{"compound": "CoNiGeSi", "space_group": "Pmc21", "system": "(010) surface, 11.8 Å film", "method": "AM05", "remark": "doubtful: it includes the strain energy of another functional's geometry", "surface energy per unit area [J m-2]": 2.3}
{"compound": "rhodium monogermanide (RhGe)", "space_group": "Pnma", "system": "(0 0 1)-oriented surface, 9.7 Å thick film", "method": "GGA-PBE", "surface energy per unit area [J m-2]": 1.5}
{"compound": "Ti2CN", "space_group": "R-3m", "method": "GGA-PBEsol", "density of states within about 0.4 eV of the Fermi energy [states/eV per atom]": 0.317}
{"compound": "Li3Al2GaO6 (0 1 0) surface", "space_group": "C2/m", "system": "12.8 Å thick film", "method": "GGA-PBEsol", "surface energy per unit area [J m-2]": 2.1}
{"compound": "zinc germanium dinitride (ZnGeN2)", "space_group": "P21/c", "system": "(0 1 0)-oriented surface, 12.7 Å thick film", "method": "RPBE", "conduction band minimum below the vacuum level [eV]": 4.0}
{"compound": "LiLa3Ag4", "space_group": "Im-3m", "method": "PW91", "density of states within about 0.4 eV of the Fermi energy [states/eV per atom]": 0.892}
{"compound": "titanium monosilicide (TiSi)", "space_group": "Cmmm", "system": "(0 1 0)-oriented surface, 8.4 Å thick film", "method": "r2SCAN+rVV10", "surface energy per unit area [J m-2]": 1.4}
{"compound": "ordered W0.5Mo0.5Se2", "space_group": "Pmmn", "method": "r2SCAN+D3(BJ)", "unit cell dimension a [Å]": 3.301, "unit cell dimension b [Å]": 13.04, "c-axis lattice parameter [Å]": 5.719}
{"compound": "ordered CdS0.25Se0.25Te0.5", "space_group": "Cm", "method": "Stillinger-Weber (force field)", "average volume per atom [A^3/atom]": 30}
{"compound": "bcc Fe", "space_group": "Im-3m", "expt.": "ordered moment 2.2 μB (for Fe, neutron scattering), plasma energy 4.1 eV", "method": "GGA-PBE", "density of states within about 0.4 eV of the Fermi energy [states/eV per atom]": 0.934, "spin polarization P close to the Fermi level [%]": 31.61, "maximum local spin moment [μB]": 2.183, "orientationally averaged unscreened plasma frequency [eV]": 6.720, "directionally averaged resistivity–mean free path product [10⁻¹⁶ Ω m²]": 5.388}
{"compound": "PbRu3O8", "space_group": "Cmmm", "method": "GGA-PBE", "density of states within about 0.4 eV of the Fermi energy [states/eV per atom]": 0.624}
{"compound": "Cr3Te4", "space_group": "C2/m", "expt.": "a = 14.02, b = 3.94, c = 6.87 Å (monoclinic, powder XRD, on the paper's own axes)", "method": "GGA-PBE", "unit cell dimension a [Å]": 14.11, "unit cell dimension b [Å]": 4.000, "c-axis lattice parameter [Å]": 6.971, "calculated density [g/cc]": 6.387, "mean distance to the closest neighbouring atom [Å]": 2.753, "lattice parameter β (conventional cell) [°]": 118.2}
{"compound": "alpha′-CoFe (1 1 0) surface", "system": "10.0 Å thick film", "method": "GGA-PBEsol", "remark": "doubtful: it includes the strain energy of another functional's geometry", "surface energy per unit area [J m-2]": 3.2}
{"compound": "In4Al2As3Sb3", "space_group": "P3m1", "system": "neutral vacancy on the indium sublattice (site 3 of 4), 36 atoms/cell", "method": "GGA-PBE", "remark": "doubtful", "total spin moment ms of the cell [μB]": 0.335, "maximum local spin moment [μB]": 0.154}
{"compound": "hafnium(IV) oxide (HfO2)", "space_group": "Pbca", "system": "(0 0 1)-oriented surface, 15.1 Å thick film", "method": "GGA-PBEsol", "surface energy per unit area [J m-2]": 1.8}
{"compound": "3C-SiC", "space_group": "F-43m", "expt.": "bulk modulus 211 GPa (β (3C), 298 K, from elastic constants)", "method": "MEAM (force field)", "B0 [GPa]": 230}
{"compound": "PbSn2O3 (0 1 0) surface", "space_group": "P21/m", "system": "7.9 Å thick film", "method": "MACE-MPA-0 (machine-learned potential)", "surface energy per unit area [J m-2]": 0.4}
{"compound": "La3CuGeSe7", "space_group": "P63", "system": "neutral Ge-on-Se antisite (site 1 of 3), 24-atom cell", "method": "GGA-PBE", "total spin moment ms of the cell [μB]": 2, "maximum local spin moment [μB]": 0.390}
{"compound": "CuPt-ordered Ga2AsSb", "space_group": "R3m", "system": "Si substituting for Ga (next to 1 As and 3 Sb), 1 in 14", "method": "GGA-PBE", "unit cell dimension a [Å]": 4.248, "c-axis lattice parameter [Å]": 20.72, "average bond length at the dopant site (4 nearest neighbors) [Å]": 2.557, "volumetric strain based on volume per atom [%]": 0.477}
{"compound": "rutile germanium(IV) oxide (1 0 0) surface", "system": "4.5 Å thick film", "method": "GGA-PBE", "mean distance to the closest neighbouring atom [Å]": 1.837, "geometric slab thickness excluding atomic radii [Å]": 4.169, "minimum interatomic distance [Å]": 1.835}
{"compound": "WTiIr2O8", "space_group": "Immm", "method": "PET-OMat-S (machine-learned potential)", "Voigt–Reuss–Hill shear modulus [GPa]": 93.00, "VRH Young's modulus [GPa]": 246.9, "Poisson's ratio νH in the Hill approximation": 0.328, "polycrystalline longitudinal sound velocity [km/s]": 6.286, "transverse acoustic velocity vT in polycrystalline form [km/s]": 3.183, "Debye temperature from elastic wave velocities [K]": 474.5}
{"compound": "LiCaAlF6", "space_group": "P312", "system": "(11-20) surface, 10.0 Å film", "method": "GGA-PBEsol", "mean distance to the closest neighbouring atom [Å]": 1.837, "geometric slab thickness excluding atomic radii [Å]": 9.575, "minimum interatomic distance [Å]": 1.720}
{"compound": "Rb4GaVF12", "space_group": "P-3m1", "system": "neutral rubidium self-interstitial, 36-atom supercell, elemental reference states", "method": "GGA-PBEsol", "E_form [eV]": -2.4}
{"compound": "Li2VAlO4", "space_group": "Pmmn", "method": "r2SCAN+D3(BJ)-ATM", "remark": "doubtful: it includes the strain energy of another functional's geometry", "ΔHf [eV atom⁻¹]": -2.7}
{"compound": "GaAl5N6", "space_group": "P31m", "system": "neutral vacancy on the nitrogen sublattice (site 2 of 3), 36 atoms/cell", "method": "DFT-LDA", "total spin moment ms of the cell [μB]": 1, "maximum local spin moment [μB]": 0.331}
{"compound": "ordered GaTe0.5Se0.5", "space_group": "P3m1", "system": "2D form, 4 layers thick", "method": "PBE+D3(BJ)", "cleavage energy Ecl [J m-2]": 0.3}
{"compound": "stishovite (silicon(IV) oxide)", "expt.": "formation enthalpy -874.4 kJ/mol (stishovite, 298 K)", "method": "GGA-PBEsol", "remark": "doubtful: it includes the strain energy of another functional's geometry", "ΔHf [eV atom⁻¹]": -2.8}
{"compound": "B2 caesium chloride (1 1 0) surface", "system": "11.5 Å thick film", "expt.": "CsCl (Pm-3m): ionisation energy 7.71 eV (photoelectric threshold)", "method": "GGA-PBEsol", "ionization potential [eV]": 5.5}
{"compound": "potassium hexafluoroplatinate (K2PtF6)", "space_group": "P-3", "system": "neutral fluorine self-interstitial, 27-atom supercell, elemental reference states", "method": "GGA-PBEsol", "E_form [eV]": 0.7}
{"compound": "ordered CdSe0.75Te0.25", "space_group": "Amm2", "method": "PET-OMat-S (machine-learned potential)", "average volume per atom [A^3/atom]": 31}
{"compound": "ZnInAlS4", "space_group": "R3m", "system": "tin atom occupying an indium lattice site, sublattice concentration 1/4", "method": "PBE+D3(BJ)", "computed energy separation between the highest filled and lowest empty states [eV]": 0.000}
{"compound": "anti-CdI2-type dititanium monoxide (11-20) surface", "system": "5.9 Å thick film", "method": "GGA-PBEsol", "surface energy per unit area [J m-2]": 2.4}